Calculated properties

[r²SCAN] Mn2Al2Ge in P-3m1: net magnetic moment μ = 1.0 Bohr magnetons per atom
[HSE06] FeRh3Al2 in P4/mmm, +1.5% uniaxial strain along [100]: net magnetic moment μ = 0.8 Bohr magnetons per atom
[optPBE-vdW] MnFe2Rh intermetallic in I4/mmm, #139: net magnetic moment μ = 0.7 Bohr magnetons per atom
[r²SCAN] CsErS2 (cesium erbium sulfide) in R-3m, #166, biaxially strained by -1.2% in the (0001) plane: net magnetic moment μ = 0.8 Bohr magnetons per atom
[BEEF-vdW] Fe2CoGe (iron cobalt germanide) in P4/mmm, #123, biaxially strained by -0.5% in the (100) plane: net magnetic moment μ = 1.3 Bohr magnetons per atom [measured: unstrained Fe2CoGe (F-43m): saturation moment per atom 1.25 μB (polycrystal, 5 K, SQUID magnetometry at 5 T)]
[WC] B2 NiMn in Pm-3m, +4.5% uniaxial strain along [111]: net magnetic moment μ = 2.2 Bohr magnetons per atom
[r²SCAN] PrAuSn intermetallic in P63mc, #186 (remark: doubtful: the run may have ended in a false, metastable or unconverged electronic or spin state): net magnetic moment μ = 0.8 Bohr magnetons per atom
[PBEsol] EuOH in R-3m, #166, -4.5% equibiaxial strain in (0001), other strain components zero: net magnetic moment μ = 2.0 Bohr magnetons per atom